SrPtZn [Pnma], (010) surface, 8.9 Å film; DFT (r2SCAN); vacuum work function 3.08 eV
In$_{2}$SbSe [No. 123], (110) face, thickness t = 14.8 Å; DFT (PBEsol); calculated band-gap energy 0.00 eV
ZnSiO3 [R3c]; DFT (PBEsol); volume 8.4 Å³ per atom [expt.: ZnSiO3 (C2/c): volume = 11.05 Å³/atom (diffraction)]
Si4C3Ge [Pmm2]; LAK; density of states N(E) averaged over approximately E$_{F}$ ± 0.4 eV 0.091 states/eV per atom
MgRh$_{4}$Zn$_{2}$Ge [No. 123], point defect Zn$_{Rh}$[0], 32-atom simulation cell, with respect to the elemental phases; DFT (PBEsol); E$_{f}$ 0.79 eV
CrIr$_{5}$ [No. 65], (010) face, thickness t = 22.7 Å; hybrid DFT (HSE06); calculated band-gap energy 0.00 eV
Zr4NiZn3 [P4/mmm], (110) surface, 6.9 Å film; DFT (PBEsol); surface formation energy 1.80 J/m2
VCr [No. 74]; DFT (r2SCAN); E$_{f}$ 0.05 eV/atom
ordered In$_{0.5}$Ga$_{0.5}$S [No. 186]; rev-vdW-DF2; conduction-band effective mass 0.15 mₑ
Sc$_{4}$TeS$_{3}$Se [No. 2]; MACE-MPA-0 (machine-learned potential); incompressibility 59 GPa
SrCa$_{2}$P$_{2}$ [No. 164]; DFT (r2SCAN); Voigt–Reuss–Hill shear modulus 25.16 GPa; Young's modulus (Voigt–Reuss–Hill average) 63.37 GPa; elastic tensor component C$_{11}$ 81.20 GPa; elastic tensor component C$_{12}$ 35.41 GPa; elastic tensor component C$_{13}$ 29.64 GPa; elastic tensor component C$_{33}$ 53.46 GPa
W$_{2}$Mo$_{2}$GeSi$_{7}$ [No. 99], point defect W$_{Mo}$[0] (next to 1 Ge and 9 Si), supercell of 48 atoms; SOGGA; density of states N(E) averaged over approximately E$_{F}$ ± 0.4 eV 0.145 states/eV per atom
Ag$_{2}$CdSiSSe$_{3}$ [No. 8], point defect Sb$_{Cd}$, 1-in-4 replacement; TASK (remark: doubtful); total spin moment m$_{s}$ of the cell 0.331 Bohr magnetons; largest atomic spin magnetic moment 0.108 Bohr magnetons
Ba$_{4}$HfO$_{6}$ [No. 167], point defect La$_{Ba}$ (6-fold site), 1-in-16 replacement; hybrid DFT (HSE06) (remark: doubtful); total spin moment m$_{s}$ of the cell 1 Bohr magnetons
ZnIn$_{5}$Ga$_{4}$ [No. 12], (100) face, thickness t = 8.4 Å; hybrid DFT (HSE06) (remark: doubtful: it includes the strain energy of another functional's geometry); surface formation energy 0.43 J/m2
CuSO4, neutral O vacancy (2-fold site) in a sheet, 24-atom cell, from the pure elements; MACE-MPA-0 (machine-learned potential); E$_{f}$ 2.36 eV
In$_{3}$BN$_{4}$ [No. 186]; DSH; calculated width of the largest electronic gap close to E$_{F}$ 1.200 eV; calculated E$_{gap}$ (HOMO-LUMO) 1.200 eV
Ca$_{2}$SnTe$_{3}$ [No. 164], (11-20) face, thickness t = 8.9 Å; TASK; electron affinity (EA) 2.23 eV
CsLiCu$_{2}$Br$_{4}$ [No. 23], (010) face, thickness t = 12.5 Å; PET-OMat-S+D3(BJ) (machine-learned potential); surface formation energy 0.18 J/m2
SrRh$_{2}$Bi$_{2}$ [No. 11], (100) face, thickness t = 9.6 Å; WC; vacuum work function 3.83 eV
CoCuSn3 [P63mc]; DFT (PBEsol); E$_{f}$ -0.09 eV/atom
Cs5AuO2Se [P4/mmm]; r2SCAN+D4; calculated width of the largest electronic gap close to E$_{F}$ 1.442 eV; calculated E$_{gap}$ (HOMO-LUMO) 1.442 eV
ordered InSe$_{0.75}$S$_{0.25}$ [No. 6]; GW (G0W0 from r2SCAN); calculated minimum direct band gap 1.524 eV
Cr5WOs2S8 [P1]; r2SCAN+rVV10 (remark: doubtful: it includes the strain energy of another functional's geometry); enthalpy of mixing ΔH$_{mix}$ from the P-1 end members W$_{3}$OsS$_{4}$ and Cr$_{3}$OsS$_{4}$ 3.744 meV atom⁻¹
YSc$_{2}$Cu, (110) film, ca. 8 Å thick, in the ordered crystal's own setting; HISS; vacuum work function 3.47 eV
Mg$_{4}$La$_{2}$PtAg [No. 38]; r2SCAN+D3(BJ); density of states N(E) averaged over approximately E$_{F}$ ± 0.2 eV 0.505 states/eV per atom
W$_{2}$MoCrN$_{4}$ [No. 187], (11-20) face, thickness t = 4.2 Å; DFT (PBEsol); density of states N(E) averaged over approximately E$_{F}$ ± 0.2 eV 0.441 states/eV per atom
ZrTi4Ir [C2/m], (010) surface, 6.7 Å film; SG4; vacuum work function 4.17 eV
In$_{4}$Al$_{3}$P$_{2}$As$_{5}$ [No. 8], point defect V$_{Al}$[0] (next to 1 As and 3 P), 56-atom simulation cell, with respect to the elemental phases; PET-OMat-S (machine-learned potential); E$_{f}$ 3.17 eV
Ti6MoFe [I4/mmm], W substituting for Mo, 1 in 4; hybrid DFT (HSE06); density of states N(E) averaged over approximately E$_{F}$ ± 0.4 eV 0.893 states/eV per atom
LiGdO$_{2}$ [No. 62]; HSEsol; calculated band-gap energy 5.66 eV
ZrCu$_{2}$Zn [No. 225], point defect V$_{Zr}$[0], supercell of 32 atoms; DFT-LDA; density of states N(E) averaged over approximately E$_{F}$ ± 0.4 eV 0.524 states/eV per atom